Calculated properties

LDA run on Sc2FeRu3C2P2 (Cm, No. 8), (100) in-plane biaxial strain of +0.8% finished: electronic density of states near the Fermi level (within about 0.2 eV) = 0.401 states/eV per atom
HSE12 run on brannerite-type ZnV2O6 (C2/m), +2% uniaxial strain along [001] finished: theoretical band gap = 4.2 eV; vs lab value: unstrained ZnV2O6 (C2/m): band gap 2.09 eV (powder, diffuse reflectance)
vdW-DF-C09 run on CdCu4O5 (I4/mmm, No. 139) finished: electronic density of states near the Fermi level (within about 0.2 eV) = 0.583 states/eV per atom
MACE-MPA-0 (machine-learned potential) run on SnCd5Se3TeS2 (Cm, No. 8) finished: volume per atom = 24 Å^3/atom
rev-vdW-DF2 run on HfPtSSe3 (Cm, No. 8) finished: E_onset (α = 10 μm⁻¹) = 1.119 eV, 589 nm reflectivity = 40.79 %, refractive index at a wavelength of 589 nm = 3.472, k at 589 nm = 1.859, refractive index at a wavelength of 193 nm = 1.682, k at 193 nm = 1.992
rVV10 run on C8H32B6CrO2 (P2_1/c, No. 14) (remark: not the ground state; doubtful: the run may have ended in a false, metastable or unconverged electronic or spin state) finished: volume per atom = 8 Å^3/atom; vs lab value: volume 8.84 Å³/atom (193 K, diffraction)
HSE06 run on Nb3CrAl2C2 (P3m1, No. 156) finished: formation enthalpy = -0.4 eV atom⁻¹
r²SCAN+D3(BJ) run on XeF3 (P2_1/c, No. 14) finished: theoretical lowest direct band-gap energy E_dir = 3.617 eV
SevenNet-l3i5 (machine-learned potential) run on MgSc2SnO6 (R3, No. 146) finished: volume per atom = 12 Å^3/atom
LDA run on Pd4Ag2ZnCd (P4/mmm, No. 123) (remark: without LO-TO splitting) finished: ω_max(Γ) = 229 cm^-1
r2SCAN run on Hg7Se5Te2 (R3m, No. 160), (0001) in-plane biaxial strain of -1.5% finished: out-of-plane strain normal to (0001) = 1.351 %
PBEsol run on ordered InAs0.4Sb0.6 (R-3m, No. 166) finished: formation enthalpy = 0.0 eV atom⁻¹